{"compound": "In3Al2Sb2As3", "space_group": "Imm2", "method": "PET-MAD-S 1.6+D3(BJ) (machine-learned potential)", "lowest zone-centre optic mode frequency (negative when imaginary) [cm⁻¹]": 34.56}
{"compound": "SrO2", "space_group": "Pnma", "method": "r²SCAN", "remark": "doubtful: the k-points may have missed a band edge, or a crossing of bands", "CBM effective mass [m_0]": 1.08}
{"compound": "BaMoBiO₆", "space_group": "P312, trigonal", "method": "MN12-L", "computed electronic band gap [eV]": 0.00}
{"compound": "USb₂", "space_group": "P4/nmm, tetragonal", "system": "under uniaxial strain of +1.5% in the [100] direction", "method": "MS1", "remark": "doubtful: the cells may be in different spin or electronic states, so their differences needn't come from the stated change", "mean atomic volume [Å^3/atom]": 26.0, "lab value": "unstrained USb2 (P4/nmm): volume = 26.59 Å³/atom (diffraction)"}
{"compound": "Rb₂AgAuCl₅F", "space_group": "Fmm2, orthorhombic", "system": "cell parameters taken from Cs₂AgAuCl₅F", "method": "HSE06", "computed electronic band gap [eV]": 2.06}
{"compound": "La2IrIn8", "space_group": "P4/mmm", "system": "+1% uniaxial strain along [110]", "method": "PET-MAD-S 1.6 (machine-learned potential)", "mean atomic volume [Å^3/atom]": 25.0, "lab value": "unstrained La2IrIn8 (P4/mmm): volume = 24.79 Å³/atom (293 K, diffraction)"}
{"compound": "CdSiO3", "space_group": "P21/c", "system": "-1% uniaxial strain along [010]", "method": "HSEsol", "computed electronic band gap [eV]": 4.31, "lab value": "unstrained CdSiO3 (P21/c): band gap = 5.1 eV (powder, 10 K, synchrotron UV-VUV luminescence excitation edge)"}
{"compound": "Al₆AsP₅", "space_group": "Cm, monoclinic", "system": "under uniaxial strain of -1% in the [001] direction", "method": "HSE06@PBE", "computed lowest direct bandgap [eV]": 2.425}
{"compound": "Cu₄AlInS₆", "space_group": "Cm, monoclinic", "system": "under uniaxial strain of -1% in the [001] direction", "method": "LDA", "computed electronic band gap [eV]": 0.00}
{"compound": "Hf₆GaSi", "space_group": "P6̄m2, hexagonal", "method": "PET-OMAD-S (machine-learned potential)", "remark": "without LO-TO splitting", "highest optical phonon frequency at Γ [cm⁻¹]": 241}
{"compound": "rutile-type PdF2", "space_group": "P42/mnm", "system": "started as Pnnm", "method": "LDA (VWN)", "computed electronic band gap [eV]": 0.00}
{"compound": "IrCu5Al", "space_group": "R3m", "method": "LDA", "remark": "doubtful", "electronic density of states near the Fermi level (within about 0.2 eV) [states/eV per atom]": 0.438}
{"compound": "Ta2RuGe2", "space_group": "P4/mbm", "method": "PBEsol", "electronic density of states near the Fermi level (within about 0.2 eV) [states/eV per atom]": 0.319, "Voigt–Reuss–Hill shear modulus [GPa]": 110.0, "Young's modulus E in the Hill approximation [GPa]": 281.4, "single-crystal elastic constant C11 [GPa]": 370.5, "single-crystal elastic constant C12 [GPa]": 167.6, "single-crystal elastic constant C13 [GPa]": 136.1}
{"compound": "Ba2UPbO6", "space_group": "Fm-3m", "method": "PBEsol+U", "CBM effective mass [m_0]": 0.91}
{"compound": "C₁₄H₈Se₂", "space_group": "P2₁/c, monoclinic", "system": "ε_biax = +2% in the (100) plane, all other strains zero", "method": "r2SCAN+rVV10", "CBM effective mass [m_0]": 2.21}
{"compound": "InMnVF₆", "space_group": "P312, trigonal", "system": "under uniaxial strain of -3.6% in the [112̄0] direction", "method": "PBEsol", "computed electronic band gap [eV]": 0.00}
{"compound": "MgIn₂", "space_group": "I4/mmm, tetragonal", "system": "+4.5% [110] uniaxial strain, lateral dimensions fixed", "method": "PBEsol", "average nearest-neighbor distance [Å]": 3.150, "shortest In–neighbor distance in the first coordination shell [Å]": 3.150, "maximum first-shell In–neighbour separation r_max [Å]": 3.369}
{"compound": "SnV₂O₆", "space_group": "C2/c, monoclinic", "system": "cell parameters taken from SnNb₂O₆", "method": "r²SCAN", "median ħω of optical transitions [eV]": 3.871}
{"compound": "PbSi₈C", "space_group": "R3m, rhombohedral", "method": "PBEsol", "K0 [GPa]": 84}
{"compound": "CIN", "space_group": "Pmmn", "system": "at 1.5 GPa", "method": "HSE06+D3", "remark": "doubtful", "CBM effective mass [m_0]": 0.83}
{"compound": "ZrTi3Ge2", "space_group": "Fmm2", "system": "+2.4% uniaxial strain along [100]", "method": "r²SCAN", "mean atomic volume [Å^3/atom]": 17.4}
{"compound": "Al₂BN₂Sb", "space_group": "P3m1, trigonal", "method": "MN15-L", "remark": "doubtful: the run may have ended in a false, metastable or unconverged electronic or spin state", "electronic density of states near the Fermi level (within about 0.4 eV) [states/eV per atom]": 0.156}
{"compound": "NiRh₃Co₄", "space_group": "P4mm, tetragonal", "system": "under uniaxial strain of -0.75% in the [110] direction", "method": "PBEsol", "mean ε_trans [%]": 0.272}
{"compound": "BaScB₂O₆", "space_group": "R3̄, rhombohedral", "system": "+2% [11̄00] uniaxial strain, lateral dimensions fixed", "method": "PBEsol", "computed electronic band gap [eV]": 0.00}
{"compound": "ZnZrF₆", "space_group": "P3̄1c, trigonal", "method": "PBEsol", "Voigt–Reuss–Hill shear modulus [GPa]": 25.73, "Young's modulus E in the Hill approximation [GPa]": 56.86, "single-crystal elastic constant C11 [GPa]": 41.36, "single-crystal elastic constant C12 [GPa]": 3.28, "single-crystal elastic constant C13 [GPa]": 16.19}
{"compound": "Ga3Se3S", "space_group": "R-3m", "method": "r²SCAN", "formation energy from the elements [eV/atom]": -0.53}
{"compound": "Sn₂GePb", "space_group": "I4̄2d, tetragonal", "method": "BEEF-vdW", "computed electronic band gap [eV]": 0.00}
{"compound": "FeSi-type ZrSb", "method": "PBEsol", "cell parameter a [Å]": 5.611, "crystal density [g/cc]": 8.009, "average nearest-neighbor distance [Å]": 2.919}
{"compound": "MgZn2O3", "space_group": "I-4m2", "method": "AM05", "mean atomic volume [Å^3/atom]": 11.9}
{"compound": "Ag5RhPt2", "space_group": "P3m1", "method": "r2SCAN-L", "net magnetization [μB per atom]": 0.03}
{"compound": "Pt2NiCu2Al5", "space_group": "Cm", "method": "EAM (force field)", "remark": "doubtful: it relaxed to a cell whose proportions differ from the given one's by over 8%", "lowest zone-centre optic mode frequency (negative when imaginary) [cm⁻¹]": -46.78}
{"compound": "MgCdSc₃Ag", "space_group": "I4/mmm, tetragonal", "system": "biaxial ε∥ = +2%, (110) plane", "method": "HSE06", "electronic density of states near the Fermi level (within about 0.4 eV) [states/eV per atom]": 0.600, "ΔE vs. the undeformed cell [meV atom⁻¹]": 5.908, "mean in-plane normal stress in the tension-positive convention [GPa]": 2.043}